Simulation summary

- fcc Co, (110) slab, 4.9 Å slab: PBE (remark: doubtful: it includes the strain energy of another functional's geometry) specific surface energy 3.34 J m-2; vs experiment: Co (Fm-3m): mean surface energy 2.282 J/m² (high temperature, near melting point)
- ScInGa<sub>2</sub>O<sub>6</sub> (space group R3, #146), Sn<sub>Ga</sub> defect (site 2 of 2), dopant: Sn, 25%: r2SCAN calculated max. energy gap near E<sub>F</sub> 2.360 eV, calculated ε(lowest unoccupied) − ε(highest occupied) 0.000 eV
- ordered PtGe<sub>0.5</sub>Si<sub>0.5</sub> (space group Pmc2<sub>1</sub>, #26), (010) slab, 11.9 Å slab: r2SCAN electronic density of states near the Fermi level (within about 0.2 eV) 0.385 states/eV per atom
- AuCu3-type YIn3 (space group Pm-3m): PET-MAD-S 1.6 (machine-learned potential) mean atomic volume 24.5 Å³/atom; vs experiment: volume 24.33 Å³/atom (diffraction)
- Mo2S3Se (space group P3m1): HSE06 calculated max. energy gap near E<sub>F</sub> 1.244 eV, calculated ε(lowest unoccupied) − ε(highest occupied) 1.244 eV; vs experiment: Mo2S3Se (alloy, P63/mmc): optical gap 1.79 eV (1 layer, photoluminescence)
- SrCl<sub>2</sub> (space group Pnnm, #58), (010) slab, 16.6 Å slab: PBEsol average nearest-neighbor distance 2.842 Å, slab thickness between the outermost nuclei 15.56 Å, minimum interatomic distance 2.788 Å
- MoReS<sub>2</sub>Te<sub>2</sub> (space group Imm2, #44), neutral S<sub>Mo</sub> defect, 24 atoms per supercell: PBE electronic density of states near the Fermi level (within about 0.4 eV) 0.413 states/eV per atom
- GeSiN<sub>2</sub>O (space group Cm, #8), Al<sub>Si</sub> defect, dopant: Al, 16.7%: PBEsol calculated max. energy gap near E<sub>F</sub> 3.186 eV, calculated ε(lowest unoccupied) − ε(highest occupied) 0.000 eV
- Al<sub>2</sub>NP (space group R3m, #160), neutral N<sub>i</sub> defect, (0001) biaxial strain ε = +0.75% (indexed on the ordered crystal's axes), 28 atoms per cell: PBE (remark: doubtful) total spin moment per cell 0.928 Bohr magnetons, largest local magnetic moment (spin contribution) 0.212 Bohr magnetons
- K<sub>3</sub>AuGe<sub>4</sub> (space group Pmmn, #59), (100) slab, 6.6 Å slab: r2SCAN valence band maximum below the vacuum level 2.87 eV
- GeBiSbTe4 (space group Pm, monoclinic): rev-vdW-DF2 a-axis length 7.481 Å, b-axis lattice constant 4.318 Å, c-axis length 14.05 Å, ρ 6.795 g cm⁻³, average nearest-neighbor distance 3.004 Å, conventional-cell β 100.3 °
- Si<sub>2</sub>N<sub>2</sub>O, film with its surfaces parallel to the (110) planes, ~9 Å thick: HSE06@PBE EA 2.53 eV
- TiRuO<sub>4</sub> (space group P-42<sub>1</sub>m, #113), (100) slab, 4.7 Å slab: PBE specific surface energy 1.10 J m-2
- ordered SnSe<sub>0.75</sub>S<sub>1.25</sub> (space group Cm, #8): PET-OMat-S+D3(BJ) (machine-learned potential) (remark: without LO-TO splitting) maximum zone-center phonon frequency (no LO-TO splitting) 314 cm⁻¹
- ordered Ge<sub>0.5</sub>Si<sub>0.5</sub>O<sub>2</sub> (space group C222<sub>1</sub>, #20): PW91 (remark: doubtful: it includes the strain energy of another functional's geometry) formation energy -2.27 eV per atom
- BiSb<sub>3</sub>Se<sub>2</sub>Te<sub>4</sub> (space group Cm, #8), two-dimensional (2D) nanosheet, 1 ML: LDA (remark: doubtful: it includes the strain energy of another functional's geometry) formation energy -0.14 eV per atom
- Si3GeO8 (space group C2): MACE-MPA-0 (machine-learned potential) energy of mixing ΔE<sub>mix</sub> (reference states: SiO<sub>2</sub> and GeO<sub>2</sub>, both in space group P41212) 3.987 meV atom⁻¹
- Zn<sub>3</sub>CdTeSe<sub>3</sub> (space group R3m, #160): r2SCAN ρ 5.454 g cm⁻³, average nearest-neighbor distance 2.519 Å, a-axis length 8.351 Å, c-axis length 10.18 Å, mean separation ⟨d⟩ between tellurium and its 4 closest neighbors 2.643 Å, mean separation ⟨d⟩ between selenium and its 4 closest neighbors 2.527 Å
- ordered HfSe<sub>0.25</sub>S<sub>1.75</sub> (space group P3m1, #156): SevenNet-l3i5+D3(BJ) (machine-learned potential) formation energy -1.66 eV per atom
- ZnSnAsSb (space group R3m, #160), neutral V<sub>Sb</sub> defect, 28-atom supercell, referenced to the pure elements: PBE+D3(BJ) (remark: doubtful: it includes the strain energy of another functional's geometry) energy of formation 1.02 eV
- AuAlAsBr (space group Cc, #9), (010) slab, 22.8 Å slab: HSE06@PBE calculated band-gap energy 2.27 eV
- Pb<sub>6</sub>S<sub>5</sub>Se (space group P2/m, #10): rSCAN calculated max. energy gap near E<sub>F</sub> 0.642 eV, calculated ε(lowest unoccupied) − ε(highest occupied) 0.642 eV
- Si<sub>5</sub>C (space group I-4m2, #119), (100) slab, d<sub>slab</sub> = 7.1 Å, hydrogen termination: PBEsol EA 3.99 eV
- TaMoS2Se2 (space group Pm), sheet, 2 layers: PBEsol vacuum work function 5.72 eV
- MgHfTiO<sub>5</sub> (space group C2/m, #12), (001) slab, 10.1 Å slab: PBEsol+U (remark: doubtful: it includes the strain energy of another functional's geometry) specific surface energy 1.81 J m-2
- SrFePdGe2 (space group I-4m2): MACE-MPA-0 (machine-learned potential) c<sub>44</sub> 41.59 GPa
- CrNbS<sub>4</sub> (space group P-6m2, #187), Co<sub>Cr</sub> defect, substitution level 1/4: LDA (remark: doubtful) ΔE<sub>sub</sub> 1.87 eV
- ordered Mg<sub>0.5</sub>Zn<sub>0.5</sub>O (space group Cm, #8), neutral Zn<sub>i</sub> defect, 36 atoms per supercell: r2SCAN largest displacement of a host atom 0.919 Å
- SnGe<sub>3</sub>SSe<sub>3</sub> (space group Pm, #6), Ga<sub>Ge</sub> defect (next to 1 S and 2 Se), substitution level 1/12: r2SCAN total spin moment per cell 1 Bohr magnetons, largest local magnetic moment (spin contribution) 0.187 Bohr magnetons
- AgPS<sub>3</sub> (space group C2/m, #12), (010) slab, 10.1 Å slab: LAK valence band maximum below the vacuum level 5.59 eV
- ZrPtSi<sub>2</sub> (space group Pmc2<sub>1</sub>, #26), (010) slab, 20.8 Å slab: PBEsol average nearest-neighbor distance 2.539 Å, slab thickness between the outermost nuclei 19.76 Å, minimum interatomic distance 2.446 Å
- VC (space group Immm, #71): PBEsol a-axis length 2.908 Å, b-axis lattice constant 2.912 Å, c-axis length 4.118 Å, ρ 5.997 g cm⁻³, average nearest-neighbor distance 2.057 Å, mean separation ⟨d⟩ between vanadium and its 6 closest neighbors 2.058 Å; vs experiment: VC (cubic, Fm-3m): density 5.71 g/cm³ (theoretical density)